DFT results

compound; space group; case; theory; remark; result; experiment
L12 Rh3Hf; -; -; rev-vdW-DF2; -; "density of electronic states g(E) within roughly 0.2 eV on either side of the Fermi level 0.903 states/eV per atom; Fermi velocity averaged over the Fermi surface 4.214 10⁵ m/s"; -
LaB3O6; C2; -; MACE-MPA-0 (machine-learned potential); -; lowest zone-center optical phonon frequency (negative if imaginary) 77.60 cm⁻¹; -
Ir2PtNiSi4 (iridium platinum nickel silicide); Pm; (100) biaxial strain, ε_∥ = -3%, ε_⊥ = 0; SevenNet-0 (machine-learned potential); -; "E_strained − E_unstrained 30.31 meV/atom; mean in-plane stress σ_∥ (positive = tensile) -12.16 GPa"; -
Al3Ga2P3As2; R3m; -; LAK; -; computed E_g^dir 2.024 eV; -
Ba6VMn3O14 (barium vanadium manganese oxide); Amm2; -; PBE+U; -; V/N 14 A^3/atom; -
ScGa3Al2N6 (scandium gallium aluminum nitride); Cm; -; DFT (PBE); -; m_e* 0.24 mₑ; -
Ti3Mo3Si4 (titanium molybdenum silicide); Amm2; -; DFT (PBE); -; density of electronic states g(E) within roughly 0.2 eV on either side of the Fermi level 0.752 states/eV per atom; -
InP (indium phosphide); -; biaxially strained by +1.2% in the (110) plane; DFT (PBE); -; V/N 27 A^3/atom; unstrained InP (F-43m): volume = 25.03 Å³/atom (diffraction)
BiInGa2O6 (bismuth indium gallium oxide); R3; -; DFT (PBEsol); -; m_e* 0.56 mₑ; -
ordered MoSe0.5Te1.5; P-6m2; biaxially strained by -1% in the (0001) plane; rev-vdW-DF2; -; V/N 24 A^3/atom; -
PtNi3Si4; Pm; -3% uniaxial strain along [010]; r2SCAN meta-GGA; -; density of electronic states g(E) within roughly 0.2 eV on either side of the Fermi level 0.306 states/eV per atom; -
alpha-SnO; P4/nmm; biaxially strained by +0.5% in the (001) plane; optB88-vdW; "doubtful: the pseudopotential, basis or grid may have caused an error; without LO-TO splitting"; highest phonon wavenumber at q = 0 (without LO–TO splitting) 546 cm⁻¹; -
MoTa2VO8 (molybdenum tantalum vanadium oxide); Cm; -; DFT (PBE); -; "density of electronic states g(E) within roughly 0.4 eV on either side of the Fermi level 0.300 states/eV per atom; degree of spin polarisation around E_F -1.01 %; largest single-site spin moment (m_max) 1.524 Bohr magnetons"; -
ordered Mg0.75Zn0.25S; Pm-3m; (001) biaxial strain, ε_∥ = -2.25%, ε_⊥ = 0; RPBE; without LO-TO splitting; highest phonon wavenumber at q = 0 (without LO–TO splitting) 330 cm⁻¹; -
ordered Si0.625Ge0.375; P-43m; uniaxially strained by -2.25% along [110], zero transverse strain; r2SCANh; -; computed E_g^dir 0.916 eV; -
ordered KInI0.5Cl0.5Br; P4mm; -; r2SCAN meta-GGA; -; "lowest zone-center optical phonon frequency (negative if imaginary) -25.39 cm⁻¹; orientationally averaged electronic relative permittivity ε_r,∞ 4.213"; -
hexagonal NiTe; -; -; DFT (PBEsol); -; V/N 18 A^3/atom; volume = 18.15 Å³/atom (diffraction)
BiScSe2Te; R3m; -; DFT-LDA; -; ΔH_f -0.9 eV/atom; -
CuCl (copper chloride); I41/amd; uniaxially strained by +2.4% along [100], zero transverse strain; DFT (PBEsol); -; computed E_g^dir 1.480 eV; unstrained CuCl (sphalerite, F-43m): band gap = 3.4 eV (4.2 K, direct)
Ba2GaVO6 (barium gallium vanadium oxide); Fm-3m; -; PBE+U; -; ΔH_f -2.7 eV/atom; -
V2TaMoC4 (vanadium tantalum molybdenum carbide); C2/m; -; DFT (PBEsol); -; V/N 10 A^3/atom; -
Cs2Se; Pnma; started as P21/c; DFT (PBEsol); -; V/N 43 A^3/atom; -
Sn3N4 (tin nitride); I-43d; -; DFT (PBEsol); doubtful; harmonic mean of the directional hole effective masses 0.976 mₑ; -
ordered Sn0.75Ge0.25O2; C2/m; -; r2SCAN meta-GGA; -; harmonic mean of the directional hole effective masses 1.454 mₑ; -